Simulation summary

MnCoGe (P4/nmm) / PBE / ρ_calc: 7.63 g cm⁻³ / ΔE vs. competing phases: 59 meV per atom / cohesion energy: 4.35 eV/atom / Fermi-level density of states: 0.39 per eV per atom
MgMn3CoNi3 (R-3m) / r2SCAN / atomic volume: 12 Å³ per atom
Li6Ge2O7 (C2/c) / HSE06 / calculated direct band gap: 3.83 eV
thallium gallium telluride (I4/mcm) / HSE06 / calculated Eg: 0.9 eV; vs measured: band gap = 0.84 eV (thermal gap from electrical transport)
GaAlTe3 (C2/m) / r2SCAN+rVV10 / formation energy: -0.4 eV/atom
Cs2NiCoO4 (C2) / r2SCAN+U / atomic volume: 18 Å³ per atom
strontium manganite (R-3m) / r2SCAN+U / ρ_calc: 4.57 g cm⁻³
Na2PtO3 (C2/c) / PBE / atomic volume: 12 Å³ per atom; vs measured: Na2PtO3 (Fddd): volume = 11.17 Å³/atom (diffraction)
Mn3Ni2Ga (Pmmm) / r2SCAN / formation energy: -0.3 eV/atom
iron tetrapolyvanadate (P2/m) / r2SCAN+U / formation energy: -2.1 eV/atom
NiMn4F10 (P4_2/mnm) / r2SCAN+U / atomic volume: 13 Å³ per atom
CsCo2Te2 (Cmmm) / r2SCAN / formation energy: -0.4 eV/atom
MnPtO4 (I4_1md) / r2SCAN+U / maximum local magnetic moment: 2.54 Bohr magnetons / saturation magnetic polarisation Js: 0.00 T / min(E_non-FM) − EFM: -18 meV per magnetic atom
Ti4MoAl3 (R-3m) / PBE / atomic volume: 16 Å³ per atom
SrCuF5 (C2/c) / r2SCAN / maximum local magnetic moment: 1.19 Bohr magnetons / saturation magnetic polarisation Js: 0.00 T / min(E_non-FM) − EFM: -109.8 meV per magnetic atom
Cs2Tl2Bi (I4/m) / PBE / ρ_calc: 5.56 g cm⁻³ / ΔE vs. competing phases: -9 meV per atom / cohesion energy: 1.86 eV/atom
beryllium diphosphide (I4_1/amd) / r2SCAN / ρ_calc: 2.51 g cm⁻³ / ΔE vs. competing phases: 62 meV per atom / cohesion energy: 3.86 eV/atom / Fermi-level density of states: 0.01 per eV per atom; vs measured: BeP2 (phase not stated): density = 2.49 g/cm³
RbVF3 (R-3m) / r2SCAN+rVV10 / formation energy: -3.1 eV/atom
MnAu(SO4)2 (P-1) / r2SCAN+U / formation energy: -1.4 eV/atom
V2MoO8 (P1) / r2SCAN+rVV10 / atomic volume: 13 Å³ per atom; vs measured: V2MoO8 (Cmm2): volume = 13.18 Å³/atom (diffraction)
TaSbO3 (C2/m) / PBEsol, harmonic / lowest zone-centre optic phonon wavenumber calculated with PBEsol (negative when imaginary): -13 1/cm / PBEsol maximum zone-center phonon frequency without the nonanalytic term: 861 1/cm / minimum phonon wavenumber over wave vectors that double the unit cell (DFT-PBEsol, negative when imaginary): -14 1/cm / most negative imaginary-mode wavenumber calculated with the PBEsol functional (0 if none): -14 1/cm / maximum lattice vibrational frequency at the PBEsol level: 880 1/cm
Mn2Ni4GaGe (R-3m), transition: Curie / PBE linear response, mean field / Curie temperature TC in the mean-field approximation (linear-response method): 479 K
Sr2VWO6 (I4/m) / HSE06 / maximum local magnetic moment: 1.98 Bohr magnetons / saturation magnetic polarisation Js: 0.00 T / min(E_non-FM) − EFM: -90 meV per magnetic atom
CrB2O4 (I-4) / r2SCAN+U / calculated direct band gap: 1.67 eV
Al2VO4(PO4) (C2) / HSE06 / atomic volume: 18 Å³ per atom
NaAgAl2S4 (Pc) / r2SCAN+rVV10 / formation energy: -1.1 eV/atom
α-lithium amide (I-4) / HSE06 / calculated Eg: 4.8 eV
GdCBr (C2/m) / r2SCAN+rVV10 / ρ_calc: 6.24 g cm⁻³ / ΔE vs. competing phases: -24 meV per atom / cohesion energy: 5.76 eV/atom / Fermi-level density of states: 0.28 per eV per atom
Ba2HfS4 (I4/mmm) / r2SCAN / K0: 62 GPa
molybdenum dichloride dioxide (C2/m) / PBE / calculated Eg: 2.1 eV
CoICl (Cc) / r2SCAN+U / atomic volume: 34 Å³ per atom
InCr3S6 (R3) / r2SCAN / atomic volume: 18 Å³ per atom